[hybrid DFT (HSE06)] tetragonal CuMgNaSe₄Sn in I4̄: calculated band gap Eg = 1.6 eV
[DFT (r2SCAN)] In5GaAs6 in C222: calculated band gap Eg = 0.2 eV
[HISS] orthorhombic Al₂As₃Ga₂Sb in Fmm2: calculated band gap Eg = 1.7 eV
[rVV10] tetragonal Si₄Ta₃Te₄Zr in I4mm, -1.2% biaxial strain in the (001) plane: calculated band gap Eg = 0.0 eV
[vdW-DF2] NbF4 in I4/mmm: calculated band gap Eg = 0.0 eV
[r²SCAN+D3(BJ)] antiperovskite Ca₃OSn in Pm3̄m, +0.75% biaxial strain in the (110) plane (remark: doubtful: the gap is so narrow that the bands may be crossed or inverted): calculated band gap Eg = 0.1 eV
[r²SCAN+D3(BJ)] orthorhombic Y₂ZrScP₂ (yttrium zirconium scandium phosphide) in Immm, +1.6% biaxial strain in the (001) plane: calculated band gap Eg = 0.0 eV
[HSEsol+SOC] hexagonal YAgZn intermetallic in P6̄m2, on the lattice of YAgAl: calculated band gap Eg = 0.0 eV
[HISS] orthorhombic Cu₂GeS₂Se in Imm2, +1% biaxial strain in the (001) plane, other dimensions held (remark: doubtful): calculated band gap Eg = 1.2 eV
[hybrid DFT (HSE06)] orthorhombic SrCaGe₂ (strontium calcium germanide) in Amm2: calculated band gap Eg = 0.0 eV
[DFT (r2SCAN)] Ga2Al3P3As2 in R3m, +1% biaxial strain in the (0001) plane, other dimensions held: calculated band gap Eg = 1.6 eV
[hybrid DFT (HSE06)] rhombohedral Sr₃Bi₂Se₆ (strontium bismuth selenide) in R3̄m: calculated band gap Eg = 1.2 eV
[HISS] CaScTaAu2 in I-4m2: calculated band gap Eg = 0.0 eV
[DFT (LDA)] chalcopyrite N₂SnZn (remark: doubtful: the gap is so narrow that the bands may be crossed or inverted): calculated band gap Eg = 0.1 eV
[DFT (LDA)] tetragonal H₂I₄KRb in I422: calculated band gap Eg = 3.7 eV
[hybrid DFT (HSE06)] monoclinic SrO₂ (strontium oxide) in C2/c: calculated band gap Eg = 5.0 eV
[hybrid DFT (HSE06)] orthorhombic Mn₂Co₃Tl intermetallic in Cmmm (remark: doubtful: it relaxed to a cell whose proportions differ from the given one's by over 8%): calculated band gap Eg = 0.0 eV
[M06] cubic Ca₂AuAs (calcium gold arsenide) in Fm3̄m: calculated band gap Eg = 0.8 eV
[DD-RSH-CAM] wurtzite BP in P6₃mc: calculated band gap Eg = 1.8 eV; vs lab value: BP (F-43m): band gap = 2.0 eV (298 K)
[DFT (r2SCAN)] Ba4SSe3 in Cmmm, -1.2% biaxial strain in the (100) plane: calculated band gap Eg = 2.4 eV
[rSCAN] rhombohedral BrF₆Li in R3̄m: calculated band gap Eg = 3.9 eV
[hybrid DFT (HSE06)] tetragonal Mg₂YAu₂ intermetallic in I4/mmm: calculated band gap Eg = 0.0 eV
[GLLB-SC] trigonal C₂SiTi in P3m1, -2% uniaxial strain along [0001]: calculated band gap Eg = 2.1 eV
[hybrid DFT (HSE06)] Mg4PdCu in I422: calculated band gap Eg = 0.0 eV
[evGW0@PBEsol] monoclinic Sc₄Se₅Te in C2: calculated band gap Eg = 2.3 eV
[TASK] zinc-blende GaN in F-43m: calculated band gap Eg = 2.7 eV; vs lab value: band gap = 3.3 eV (zincblende, 0 K)
[SCAN+rVV10] hexagonal Ni₃In₂Ge (nickel indium germanide) in P6/mmm, on the lattice of Ni3In2Sn: calculated band gap Eg = 0.0 eV
[hybrid DFT (HSE06)] KTaO3 in Pm-3m, +2.4% uniaxial strain along [001], other dimensions held: calculated band gap Eg = 3.5 eV; vs lab value: unstrained KTaO3 (Pm-3m): band gap = 3.5 eV (powder, diffuse reflectance)
[hybrid DFT (HSE06)] trigonal CsAu₃Te₂ (cesium gold telluride) in P3̄m1 (remark: doubtful: two programs disagree under PBEsol): calculated band gap Eg = 3.0 eV
[PBEsol+DMFT] orthorhombic Zr₂VB₄ (zirconium vanadium boride) in Immm, -2.4% biaxial strain in the (001) plane: calculated band gap Eg = 0.0 eV
[r²SCANh] chalcopyrite AgInSe₂ in I4̄2d, +1% biaxial strain in the (110) plane: calculated band gap Eg = 1.0 eV; vs lab value: unstrained AgInSe2 (chalcopyrite, I-42d): band gap = 1.23 eV
[DFT (r2SCAN)] hexagonal ScAuO₂ (scandium gold oxide) in P6₃/mmc: calculated band gap Eg = 2.2 eV